formula  space group  case  theory  remark  result  measured
Pd₃Co₄Ru  No. 8  -  PET-OMat-S (machine-learned potential)  -  VRH shear modulus G 76.05 GPa; E_VRH 192.2 GPa; Poisson's ratio (Voigt–Reuss–Hill average) 0.263; polycrystalline longitudinal sound velocity 4.764 km/s; polycrystalline transverse sound velocity 2.700 km/s; Debye temperature (elastic) 379.6 K  -
CuNb₁₃O₃₃  No. 12  +1.5% biaxial strain in the (100) plane  HSE  -  mean atomic volume 14.3 Å³/atom  unstrained CuNb13O33 (C2/m): volume 14.04 Å³/atom (294 K, diffraction)
A15 V₃Co  -  +3% uniaxial strain along [110], other dimensions held  HSE03  doubtful: the average over energy may be far from the value at the Fermi level itself, and can even change the other way  electronic density of states near the Fermi level (within about 0.2 eV) 0.418 states/eV per atom  -
Ti₄SiC₂N₃  No. 160  -  PET-OMat-S (machine-learned potential)  -  lowest optical phonon frequency at Γ (imaginary shown as negative) 126.3 cm^-1  -
ZnHgSSe  No. 156  -  MS-B86bl  -  calculated minimum direct band gap 0.443 eV  -
RuAu₂O₅  No. 107  -  r2SCAN+D3(BJ)  -  electronic density of states near the Fermi level (within about 0.2 eV) 0.221 states/eV per atom  -
AgGaSeSO8  C2/m  C2/m order with 100% unlike pairs  r²SCAN  -  average electron effective mass 0.51 m₀  -
AuGaSe₂  No. 166  -  HSE  -  mean atomic volume 23.9 Å³/atom  -
Nb₂CoNiSi₂  No. 166  -  AM05  -  calculated E_g 0.00 eV  -
HgMg2Zn2STe4  P1  -  r²SCAN  -  formation energy from the elements -0.75 eV/atom  -
PbSbSe2I  C2/m  at 4.5 GPa  HSE  -  mean atomic volume 29.3 Å³/atom  -
LiBa₄Bi₃O₁₂  No. 229  -  SevenNet-0 (machine-learned potential)  -  formation energy from the elements -1.84 eV/atom  -
SrPbO₃  No. 167  -  MS-B86bl  -  mean atomic volume 15.5 Å³/atom  SrPbO3 (Pnma): volume 14.54 Å³/atom (diffraction)
Al₆N₂P₃As  No. 156  +2% biaxial strain in the (0001) plane  GGA-PBEsol  -  mean atomic volume 17.7 Å³/atom  -
Mn2FeGaN  P4/mmm  -  PBEsol+SOC  -  electronic density of states near the Fermi level (within about 0.2 eV) 1.204 states/eV per atom; highest spin magnetic moment among all atomic sites 2.700 μB; max. abs. orbital moment on a single atom 0.076 μB  -
hcp Cd  No. 194  at 1.5 GPa  r²SCAN  without LO-TO splitting  maximum zone-center phonon frequency (no LO-TO splitting) 115 cm^-1  -
TaF3Br  C2/m  -  HSE06+D3(BJ)  without LO-TO splitting  maximum zone-center phonon frequency (no LO-TO splitting) 676 cm^-1  -
UNi₄Zn  No. 216  +0.8% biaxial strain in the (001) plane  HSE  -  electronic density of states near the Fermi level (within about 0.2 eV) 0.608 states/eV per atom  -
ReMoPBi3  Cm  -  HSE  -  calculated E_g 0.00 eV  -
Ca₂ZrTaO₆  No. 225  -  SevenNet-l3i5 (machine-learned potential)  -  mean atomic volume 13.7 Å³/atom  -
Mg₂Mn₄Se₄TeS  No. 8  -  LDA  doubtful: it includes the strain energy of another functional's geometry  formation energy from the elements -0.34 eV/atom  -
CsKRhF₆  No. 156  -  HSE  -  calculated E_g 2.25 eV  -
VAu2  Cmcm  -4.5% uniaxial strain along [100], other dimensions held  r²SCAN  -  net magnetization 0.00 Bohr magnetons per atom  -
BaCu₂TiS₄  No. 23  at 3 GPa  evGW@r2SCAN  -  calculated minimum direct band gap 1.934 eV  -